CaAl2SiO6 [P1] by r2SCAN meta-GGA => ΔH_f -3.29 eV per atom [lab value: CaAl2SiO6 (Ca-Al pyroxene, C2/c): formation enthalpy = -3299 kJ/mol (298.15 K)]
RhPtIn2 [P4/mmm] by r2SCAN meta-GGA => DOS at the Fermi level 0.37 per eV per atom
LiCoPtS4 [Imma] by r2SCAN meta-GGA => Co–S nearest-neighbor distance 2.27 Å, Pt–S nearest-neighbor distance 2.38 Å, Li–S nearest-neighbor distance 2.39 Å
C5H4ClN3O2 [Pnma] by r2SCAN+rVV10 shifted to the HSE06 gap => long-wavelength refractive index 1.90, high-frequency dielectric constant 3.61, optical constant n at 589 nm 1.99, long-wavelength birefringence 0.591, 589 nm birefringence 0.684, Abbe's number 12
Na3LaCe2Se6 [C2/m] by r2SCAN+rVV10 shifted to the HSE06 gap => long-wavelength refractive index 2.15, high-frequency dielectric constant 4.63, optical constant n at 589 nm 2.23, long-wavelength birefringence 0.106, 589 nm birefringence 0.123, Abbe's number 22
Sc6Ni5Zn [Cmmm] by r2SCAN meta-GGA => average volume per atom 16.0 Å³/atom
Zr2SeS2 [C2/m] by r2SCAN meta-GGA => average volume per atom 21.5 Å³/atom
PaPo2 [Immm] by r2SCAN+rVV10 => worst-axis ρ_0λ 917 ×10⁻¹⁶ Ω m²
α-Mg3Bi2 by r2SCAN+rVV10 => band gap pressure coefficient 27.2 meV/GPa, calculated band gap volume deformation potential -1.15 eV, calculated derivative of the smallest direct gap with respect to ln V -4.41 eV, bulk modulus of elasticity 42.3 GPa [lab value: bulk modulus = 38.4 GPa (resonant ultrasound spectroscopy)]
LiThNSe [R-3m] by r2SCAN meta-GGA => average volume per atom 19.1 Å³/atom
Sc4As3Se [Cmmm] by r2SCAN meta-GGA (remark: metallic, and in good metals electrons carry most of the heat) => electronic heat conductivity λ_e at 300 K by the Wiedemann–Franz–Lorenz law 44 W m⁻¹ K⁻¹, B/G 1.45, longitudinal wave speed c_L 5.98 km s⁻¹, shear sound velocity 3.58 km s⁻¹, mean sound velocity v_m 3.97 km s⁻¹, Debye characteristic temperature 432 K, minimum lattice thermal conductivity κ_min 0.98 W m⁻¹ K⁻¹
GaSbF6 [C2/m] by r2SCAN meta-GGA => number of 5p electrons per antimony atom in filled states 0.9, DOS-weighted average of E − E_VBM over occupied Sb 5p states -5.40 eV, number of 2p electrons per fluorine atom in filled states 5.6, DOS-weighted average of E − E_VBM over occupied F 2p states -3.84 eV
stannite Cu2CoGeS4 by r2SCAN meta-GGA => B/G 2.22, longitudinal wave speed c_L 5.50 km s⁻¹, shear sound velocity 2.92 km s⁻¹, mean sound velocity v_m 3.26 km s⁻¹, Debye characteristic temperature 369 K, minimum lattice thermal conductivity κ_min 0.91 W m⁻¹ K⁻¹
HfMnGe [P-62m] by r2SCAN meta-GGA => average volume of hafnium atoms by Bader partitioning 14.9 Å³, average volume of manganese atoms by Bader partitioning 13.9 Å³, average volume of germanium atoms by Bader partitioning 20.9 Å³
open-framework Si (Si24) by r2SCAN meta-GGA => distance to the convex hull 48 meV atom⁻¹, energy of cohesion 4.62 eV per atom, volumetric mass density 2.25 g cm⁻³ [lab value: density = 2.163 g/cm³ (Si24); Si (diamond, Fd-3m): cohesive energy = 4.66 eV per atom (0 K)]
Ta2VMn3 [P4/mmm] by r2SCAN meta-GGA => bare intraband plasma frequency ħω_p 4.36 eV, minimum principal-axis bare plasma energy ħω_p,min 4.31 eV, first (lowest) plasmon energy 22.37 eV, solar absorptivity of the opaque material 41 %, visible light transmission (VLT) through a 10 nm film 10 %, width of the hyperbolic frequency range 0.00 eV